PtZrGe (space group P4<sub>2</sub>/mmc) was studied in vdW-DF (remark: doubtful: it includes the strain energy of another functional's geometry), where its total energy with respect to the F-43m-ordered phase equals 385.1 meV atom⁻¹.

Within GFN1-xTB (tight binding), ordered W<sub>0.75</sub>Mo<sub>0.25</sub>Se<sub>2</sub> (space group P-6m2) (under biaxial strain of +1% in the (0001) plane) is found to have a hole effective mass m<sub>h</sub>* harmonically averaged over directions of 0.781 mₑ, an energy difference ΔE with respect to the unstrained lattice of 2.264 meV atom⁻¹ and a ⟨σ<sub>∥</sub>⟩ (tension positive) of 1.843 GPa.

Cr<sub>2</sub>NaK<sub>3</sub>O<sub>8</sub> (space group P-3m1) (under uniaxial strain of -3% in the [0001] direction) was studied in GGA-PBE, where its V/N equals 16.4 A^3/atom. When unstrained Cr2NaK3O8 (P-3m1) is measured, the volume is 15.97 Å³/atom (diffraction).

Within GGA-PBE, TiZrN<sub>2</sub>O (space group Cm) (at 20 GPa) is found to have a hole effective mass m<sub>h</sub>* harmonically averaged over directions of 0.847 mₑ.

WTa<sub>4</sub>C<sub>5</sub> (space group I4/m) (under uniaxial strain of +3% in the [001] direction) was studied in PET-OMAD-S (machine-learned potential), where its energy difference ΔE with respect to the unstrained lattice equals 15.85 meV atom⁻¹ and its tension-positive uniaxial stress equals 15.05 GPa.

Within PBE+D3(BJ), indium monophosphide (under uniaxial strain of +1.6% in the [001] direction) (remark: without LO-TO splitting) is found to have a highest phonon wavenumber at q = 0 (without LO–TO splitting) of 296 cm⁻¹. In the lab, InP (F-43m) shows a highest zone-centre phonon of 304 cm⁻¹ (at room temperature, by Raman scattering, on a single crystal).

KCdCO3F (space group P-6m2) was studied in DFT-LDA, where its V/N equals 13.3 A^3/atom. Experiment gives it a volume of 14.44 Å³/atom (293 K, diffraction).

Within GGA-PBEsol, a 2D sheet of ordered W<sub>0.5</sub>Mo<sub>0.5</sub>Te<sub>2</sub> is found to have a theoretical minimum direct band gap of 1.077 eV.